Computed values

Within r²SCAN, RhSi [P4/mmm, tetragonal] is found to have a volume of 12.8 Å³/atom. When RhSi (P21/c) is measured, the volume is 13.04 Å³/atom (diffraction).
Within r²SCAN, Be6Fe6Hf [C2/m, monoclinic] is found to have a density of 6.90 g/cm³, an energy above competing phases of 110 meV/atom, a cohesive energy of 4.51 eV/atom and a states at Fermi level of 0.47 per eV per atom.
Within r2SCAN+U, AsCrO3 [R-3, rhombohedral] is found to have a calculated band gap of 3.09 eV.
GdIrPt [P4122] was studied in r²SCAN, where its density equals 16.34 g/cm³, its energy above competing phases equals 0 meV/atom, its cohesive energy equals 6.59 eV/atom and its states at Fermi level equals 0.69 per eV per atom.
Within r2SCANh, LaNaO4V [P4/nmm, tetragonal] is found to have a magnetic moment of 0.00 μB/atom.
Within r²SCAN, BeCO3 [P3121, trigonal] is found to have a density of 2.64 g/cm³, an energy above competing phases of 32 meV/atom and a cohesive energy of 6.01 eV/atom.
Ca2HfSnO6 [P21/m] was studied in PBE, where its magnetic moment equals 0.00 μB/atom.
Within r²SCAN, H7LaMg2 [P41212, tetragonal] is found to have a volume of 9.8 Å³/atom.
Within DD-r2SCANH with spin-orbit coupling, Cl4Ta [C2/m, monoclinic] is found to have an excess of the least direct gap over the band gap by DD-r2SCANH of 0.03 eV.
LuCmO3 [Cmcm] was studied in r²SCAN, where its largest atomic moment equals 6.35 μB, its magnetisation equals 0.00 T and its lead of parallel spins over the best other order equals -11 meV per magnetic atom.
Within r2SCAN+U, Al2BeMnO6 [P-1, triclinic] is found to have a bulk modulus of 224 GPa.
Within r²SCAN, KCoO2 [P4/nmm] is found to have a density of 3.81 g/cm³, an energy above competing phases of 17 meV/atom and a cohesive energy of 4.28 eV/atom. In the lab, it shows a density of 3.65 g/cm³ (tetragonal, powder, directly measured, not X-ray density).